compound; space group; system; theory; remark; result; experiment
S7Sn3TeTi; #160; -; PET-MAD-S 1.6 (machine-learned potential); -; atomic volume 24.1 Å3/atom; -
Eu2Pd5Sn4; Cmce; -; PBE+U; -; largest atomic spin magnetic moment 6.750 Bohr magnetons; -
Ag (elemental silver); #225; -; DFT (r2SCAN); -; "elastic stiffness constant C44 45.67 GPa; ν_H 0.370; v_L (polycrystal) 3.739 km s⁻¹; polycrystalline transverse sound velocity 1.701 km s⁻¹; θ_D from the mean sound velocity 220.7 K"; C44 = 46.4 GPa (single crystal, 300 K, ultrasonic pulse-echo), Poisson's ratio = 0.37 (fcc), longitudinal speed of sound = 3.65 km/s (isotropic), transverse speed of sound = 1610 m/s (298 K), Debye temperature = 226 K
Ge3N8Si3; #44; -1.5% uniaxial deformation along [100]; DFT (PBE); -; "strain energy 3.040 meV atom⁻¹; uniaxial stress (tension positive) -7.245 GPa"; -
InN4ScY2; #166; -; DFT (LDA); -; "lowest zone-centre optic mode frequency (negative when imaginary) 96.62 cm-1; average high-frequency dielectric constant 9.857"; -
cubic Laves phase Au2Pb; -; -1% (001) biaxial strain; EAM (force field); without LO-TO splitting; top zone-centre optical mode 130 cm-1; -
CdF6Li2Zn; #146; -1% (11-20) biaxial strain; DFT (PBEsol); -; atomic volume 11.0 Å3/atom; -
Al3AsGa3P5; #25; +0.5% uniaxial deformation along [100]; PET-MAD-S 1.6 (machine-learned potential); -; atomic volume 20.8 Å3/atom; -
Cd3SSe3Zn; #8; +3% (001) biaxial strain; DFT (PBE); -; atomic volume 28.3 Å3/atom; -
AlGa5N6; #156; [11-20] axis strained by +1%, remaining dimensions unchanged; DFT (PBEsol); -; theoretical direct band gap 2.061 eV; -
Sb4S3SeTe2; -; sheet; PET-OMat-S (machine-learned potential); without LO-TO splitting; top zone-centre optical mode 247 cm-1; -
TiMoSTe3; P3m1; -0.75% uniaxial strain along [0001]; rev-vdW-DF2; -; "strain energy 0.217 meV atom⁻¹; uniaxial stress (tension positive) -0.293 GPa"; -
anti-CdI2-type tungsten semicarbide; -; +1.6% (0001) biaxial strain; MACE-MPA-0 (machine-learned potential); without LO-TO splitting; top zone-centre optical mode 473 cm-1; -
GaMgMn2Ni4; #166; -; DFT (PBEsol); -; atomic volume 12.0 Å3/atom; -
h-boron nitride; #194; +1.6% uniaxial deformation along [11-20]; GFN1-xTB (tight binding); -; lowest zone-centre optic mode frequency (negative when imaginary) 18.14 cm-1; -
BaIrO4Sr; #107; -2% (001) biaxial strain; DFT (PBEsol); -; "lattice parameter along the a axis 3.871 Å; lattice constant c 13.11 Å; ρ 8.130 g cm⁻³; avg. NN distance r_NN 2.158 Å; distance from barium to the closest atom in its first coordination shell 2.557 Å; longest Ba bond length in the first coordination shell 2.865 Å"; -
SeTeV2; #187; -; AM05; not the ground state; magnetic moment per atom 0.99 μ_B/atom; -
P2PbSi; #156; -; r2SCAN+D3(BJ); doubtful: it includes the strain energy of another functional's geometry; ΔH_f 0.02 eV atom⁻¹; -
GeO2 (germanium oxide); #152; external pressure of 6 GPa; r2SCAN+D3(BJ); doubtful: it includes the strain energy of another functional's geometry; H − H(P6222) -229.8 meV atom⁻¹; -
cubic SrZrO3; Pm-3m; -; DFT (PBE); -; theoretical band gap 3.33 eV; -
Cs4S4Sn; #215; -; DFT (PBEsol); -; atomic volume 36.9 Å3/atom; -
EuCO3; R3m; at 3 GPa; DFT (PBE); -; "lattice parameter along the a axis 5.106 Å; lattice constant c 8.297 Å; ρ 5.638 g cm⁻³; avg. NN distance r_NN 1.544 Å; distance from carbon to the closest atom in its first coordination shell 1.298 Å; longest C bond length in the first coordination shell 1.298 Å"; -
SrTiO3 (strontium titanium oxide); #99; external pressure of 3 GPa; DFT (PBEsol); without LO-TO splitting; top zone-centre optical mode 554 cm-1; SrTiO3 (cubic perovskite, Pm-3m) at ambient pressure: highest zone-centre phonon = 546 cm⁻¹ (earlier experimental reports)
KO6Sn2Y; #38; -; GLLB-SC; -; electron band mass 0.27 m_e; -
Pt5S3Se7; #8; -; r2SCAN+rVV10; doubtful: it includes the strain energy of another functional's geometry; ΔH_f -0.44 eV atom⁻¹; -
GaAlAsSb; R3m; -; DFT (PBE); -; ΔH_f -0.28 eV atom⁻¹; -
Al4As3P; #25; -; GFN1-xTB (tight binding); without LO-TO splitting; top zone-centre optical mode 404 cm-1; -
Cd2MgSe3; #4; +0.5% uniaxial deformation along [010]; HSE03; -; theoretical direct band gap 1.988 eV; -
CdMgO6Sn2; #146; +2% (0001) biaxial strain; DFT (PBE); -; (0001) out-of-plane strain -1.590 %; -
AlB4Ga3N4P4; #187; +3% (0001) biaxial strain; PBE+D3; doubtful: the gap is so narrow that the bands may be inverted; electron band mass 0.12 m_e; -
K3RbSeTe4; #160; -; DFT (PBE); -; atomic volume 43.7 Å3/atom; -
Ti5Ge3; P63/mcm; -3% uniaxial strain along [0001]; DFT (PBEsol); -; atomic volume 15.3 Å3/atom; unstrained Ti5Ge3 (P63/mcm): volume = 16.06 Å³/atom (diffraction)